Within a Pourbaix diagram (r2SCAN+D4, with tabulated energies of ions and oxides), Mo3Te3S [R-3] is found to have a fraction of non-O, non-H atoms dissolved or released as gas at pH 0 and 0 V of 57 % and a volume of oxygen-bearing solid decomposition products relative to the original volume at 0 V and pH 0 of 0.0.
Within r2SCAN meta-GGA, trigonal LiMnTe₂ [No. 152] is found to have a magnetization M of 1.0 μB/atom.
tetragonal WMn₅B₄ [No. 92] was studied in r2SCAN meta-GGA, where its volume equals 9 Å3/atom.
Within r2SCAN+rVV10, triclinic CuZrF₆ [No. 2] is found to have a mass density of 4.21 g/cm^3, an energy above the lowest-energy combination of other phases of 61 meV atom⁻¹ and a crystal binding energy relative to isolated atoms of 5.12 eV/atom.